## Hf2CoCuGe2 (P3m1, No. 156)
DFT-r2SCAN results
mean atomic volume: 15.7 A^3/atom

## V2SiO4 (Pnma)
DFT-r2SCAN results
mean atomic volume: 10.9 A^3/atom

## BaW2O6(TeO3) (Pnma, No. 62)
DFT-r2SCAN results
mean atomic volume: 14.9 A^3/atom
experimental value: volume 14.80 Å³/atom (296 K, diffraction)

## MgSiAsP (I212121, No. 24)
DFT-r2SCAN results
mean atomic volume: 22.1 A^3/atom